DFT results

We ran DFT-r2SCAN on C_{P} (site 1 of 2) in Al6P5N in P31m (on 1 of 15 sublattice sites) and found that its lattice parameter a is 6.376 Å, its unit-cell edge length c is 6.061 Å, its average nearest-neighbor distance at the 4-coordinate dopant site is 1.987 Å and its relative change in volume per atom is -3.047 %.
When BaNbO3 in Pm-3m is calculated with DFT (LDA), the density of states within about 0.4 eV of the Fermi energy is 0.233 states/eV per atom.
We ran DFT-PBEsol on Bi substituting for Se in YSeH in P-6m2 (1 in 8) (remark: doubtful: the moment doesn't fit the electron count, so bands are partly filled on this k-mesh) and found that its total spin moment ms of the cell is 0.876 μ_B and its max. atomic spin moment ms is 0.186 μ_B.
When the (11-20) surface of CdZn3O4 in P3m1 (5.0 Å film) is calculated with SevenNet-l3i5+D3(BJ) (machine-learned potential), the surface energy is 1.0 J/m^2.
We ran DFT-PBEsol on Cd_{Na} (3-fold site) in anticotunnite sodium sulfide (on 1 of 16 sublattice sites) and found that its lattice parameter a is 7.059 Å, its lattice parameter b is 4.316 Å, its unit-cell edge length c is 8.383 Å, its average nearest-neighbor distance at the 3-coordinate dopant site is 2.767 Å and its relative change in volume per atom is 1.119 %.
We ran DFT-PBE on the (101) surface plane of ordered Mg2Si0.5Ge0.5 in P4/mmm (7.2 Å thick film) and found that its surface energy is 0.6 J/m^2.
We ran DFT-PBE on Sc4InAl2N7 in Cm and found that its mean bond length at the Al site for 6-fold coordination is 2.137 Å.
We ran DFT-r2SCAN on Ta_{Mo} in alpha-sodium molybdate (on 1 of 8 sublattice sites) and found that its total spin moment ms of the cell is 1 μ_B and its max. atomic spin moment ms is 0.202 μ_B.
When CoIrNi2Si8 in R-3m is calculated with DFT-r2SCAN, the enthalpy of formation is -0.4 eV atom⁻¹.
When C in Fd-3m is calculated with DFT-PBEsol, the mean atomic volume is 6 Å³/atom. Experimentally, C (Fd-3m) has a volume of 5.67 Å³/atom (diffraction).
When the (11-20) surface plane of Ni2AuIn2 in P3m1 (4.3 Å thick film) is calculated with DFT-r2SCAN, the WF is 4.5 eV.
When a neutral O vacancy (next to 1 Nb and 2 V) in NbVO5 in Cm (28-atom cell) is calculated with DFT-PBEsol, the total spin moment ms of the cell is 2 μ_B and the max. atomic spin moment ms is 0.553 μ_B.
When a freestanding sheet of ordered Sb2Se1.5S1.5 is calculated with DFT (LDA), the alloy formation energy referenced to the corresponding Sb2S3 and Sb2Se3 sheets is 7.752 meV per atom.
When rock-salt LuS in Fm-3m is calculated with MACE-MPA-0 (machine-learned potential), the mean atomic volume is 20 Å³/atom. Experiment gives it a volume of 19.12 Å³/atom (diffraction).
We ran DFT (LDA) on the (110) surface of CsCl-type LaHg in Pm-3m (8.3 Å film) (remark: doubtful: it includes the strain energy of another functional's geometry) and found that its surface energy is 0.9 J/m^2.
We ran DFT-PBE on the (110) surface plane of ordered CsBr0.5I0.5 in P4/mmm (15.5 Å thick film) and found that its electron affinity (EA) is 1.4 eV.
We ran non-SCC DFTB (tight binding) on alpha-cristobalite silica and found that its mean atomic volume is 14 Å³/atom. Experimentally, it has a volume of 14.11 Å³/atom (10 K, diffraction).
When ordered W0.5Mo0.5Te2 in P21/m is calculated with DFT-r2SCAN, the density of states within about 0.4 eV of the Fermi energy is 0.289 states/eV per atom.
We ran DFT-r2SCAN on neutral V_{Ru} in cubic ruthenium ditelluride (supercell of 24 atoms) and found that its mean outward displacement of first-shell atoms from the defect site is 0.038 Å and its largest atomic shift in the host crystal is 0.049 Å.
We ran PW91 on Pt4AlTlP3I3 in P3m1 and found that its theoretical E_gap is 0.0 eV.
When the (11-20) surface of CdZnSeTe in P3m1 (8.5 Å film) is calculated with LAK, the ionization energy is 5.7 eV.
When neutral V_{Cr} in perovskite strontium chromite (supercell of 40 atoms) is calculated with DFT-PBE, the mean outward displacement of first-shell atoms from the defect site is 0.229 Å and the largest atomic shift in the host crystal is 0.314 Å.
We ran DFT-PBEsol on a sheet of ZrS2 and found that its electron affinity (EA) is 5.3 eV.
We ran MACE-MPA-0 (machine-learned potential) on neutral Li_{i} in ordered Na0.5Li0.5NbO3 in R3 (40-atom cell, chemical potentials of the pure elements) and found that its defect formation enthalpy ΔHf is -1.2 eV.